{"formula": "AgNi3In2", "sg": "P-6m2", "xc": "MACE-MPA-0 (machine-learned potential)", "bulk modulus [GPa]": 91}
{"formula": "Ru₂CoIrSi₈", "sg": "R3m", "case": "at 6 GPa", "xc": "DFT (PBE)", "density of states within about 0.4 eV of the Fermi level [states/eV per atom]": 0.391}
{"formula": "tetragonal La₂CoO₄", "sg": "I4/mmm", "case": "antiferromagnetic order between adjacent (001) planes", "xc": "DFT (PBE)", "magnetic moment [μB per atom]": 0.00}
{"formula": "TiCrN₂", "sg": "P4/mmm", "xc": "MACE-MPA-0 (machine-learned potential)", "shear modulus (Hill average) [GPa]": 87.05, "Young's modulus (Hill average) [GPa]": 229.4, "elastic constant C11 [GPa]": 298.7, "elastic constant C12 [GPa]": 174.0, "elastic constant C13 [GPa]": 123.8, "elastic constant C33 [GPa]": 460.2}
{"formula": "ordered GaSe₀.₂₅S₀.₇₅", "sg": "P3m1", "case": "(0001) plane strained biaxially by +1.5%, remaining dimensions unchanged", "xc": "PBE+D3(BJ)", "hole mass (harmonic mean over directions) [m_e]": 0.343, "energy relative to the unstrained cell [meV/atom]": 3.533, "mean in-plane stress, positive in tension [GPa]": 1.864}
{"formula": "Si₂CGe", "sg": "Cm", "xc": "rVV10", "shortest distance from Si to its first shell of neighbours [Å]": 1.782, "longest distance from Si to its first shell of neighbours [Å]": 2.507}
{"formula": "ordered Ge₀.₇₅Si₀.₂₅", "sg": "Cm", "case": "(001) plane strained biaxially by +1.5%", "xc": "PET-MAD-S 1.6 (machine-learned potential)", "volume [Å³ per atom]": 22.6}
{"formula": "CaHgF₃", "sg": "R3c", "xc": "DFT (PBE)", "density of states within about 0.2 eV of the Fermi level [states/eV per atom]": 0.496}
{"formula": "3C-SiC", "sg": "F-43m", "xc": "GW (G0W0@PBE)", "calculated smallest direct gap [eV]": 5.591, "measured": "smallest direct gap 6.0 eV (cubic, 300 K)"}
{"formula": "LaAgO3", "sg": "R-3c", "case": "started as R3c", "xc": "r2SCAN meta-GGA", "formation energy [eV per atom]": -1.93}
{"formula": "wurtzite AlAs", "sg": "P6₃mc", "case": "constrained to the GaAs lattice", "xc": "DFT (PBEsol)", "mean distance to the nearest neighbour [Å]": 2.448, "mean distance from the Al site to its 4 nearest neighbours [Å]": 2.451}
{"formula": "BaSn₃O₄", "case": "2D sheet, constrained to the PbSn₃O₄ lattice", "xc": "DFT (PBEsol)", "remark": "doubtful", "electron affinity [eV]": 3.70}
{"formula": "CdP₄", "sg": "P4₁2₁2", "xc": "DFT (PBEsol)", "volume [Å³ per atom]": 20.1, "measured": "CdP4 (P21/c): volume 20.67 Å³/atom (diffraction)"}
{"formula": "InGa3Se2S2", "sg": "P3m1", "xc": "PET-OMAD-S+D3(BJ) (machine-learned potential)", "volume [Å³ per atom]": 22.6}
{"formula": "RuMoCN", "sg": "P-6m2", "case": "at 4 GPa", "xc": "DFT (PBEsol)", "density of states within about 0.2 eV of the Fermi level [states/eV per atom]": 0.672}
{"formula": "Mg2Co3Cu3C2", "sg": "P-4m2", "xc": "r2SCAN meta-GGA", "lattice constant a [Å]": 3.830, "lattice constant c [Å]": 7.604, "density [g/cm³]": 6.553, "mean distance to the nearest neighbour [Å]": 2.053, "shortest distance from Mg to its first shell of neighbours [Å]": 2.621, "longest distance from Mg to its first shell of neighbours [Å]": 2.777}
{"formula": "wurtzite CdSe", "case": "(0001) plane strained biaxially by -0.75%", "xc": "vdW-DF-C09", "remark": "without LO-TO splitting", "highest zone-center phonon [cm⁻¹]": 197}
{"formula": "Li2ClBr", "sg": "R-3m", "case": "+0.75% shear strain between [1-100] and [0001]", "xc": "DFT-LDA", "calculated smallest direct gap [eV]": 5.182}
{"formula": "hexagonal CdTe", "sg": "P6₃mc", "case": "uniaxial strain ε = +0.5% along [11̄00]", "xc": "bond-order (force field)", "energy relative to the unstrained cell [meV/atom]": 0.118, "uniaxial stress, positive in tension [GPa]": 0.220}
{"formula": "WMoO6", "sg": "Cmm2", "case": "started as Cmm2 (form 1)", "xc": "SCAN", "remark": "doubtful: it includes the strain energy of another functional's geometry", "formation energy [eV per atom]": -2.18}
{"formula": "H2CdO2", "sg": "P-3m1", "case": "-1% uniaxial strain along [0001]", "xc": "PBE+D3(BJ)", "static dielectric constant": 8.1}
{"formula": "WZ GaAs", "xc": "GW (G0W0@PBE)", "calculated smallest direct gap [eV]": 1.283, "measured": "GaAs (sphalerite, F-43m): band gap 1.42 eV (298 K)"}
{"formula": "ordered Ga₁.₅Al₀.₅O₃", "sg": "Cm", "case": "at 2 GPa", "xc": "DFT (PBE)", "longest distance from Al to its first shell of neighbours [Å]": 1.817, "change in volume [%]": -1.213}
{"formula": "Co₂Ag₃Cu", "sg": "P2/m", "case": "at 1.5 GPa", "xc": "DFT (PBEsol)", "lattice constant a [Å]": 4.738, "lattice constant b [Å]": 2.647, "lattice constant c [Å]": 6.588, "density [g/cm³]": 10.17, "mean distance to the nearest neighbour [Å]": 2.566, "shortest distance from Co to its first shell of neighbours [Å]": 2.440}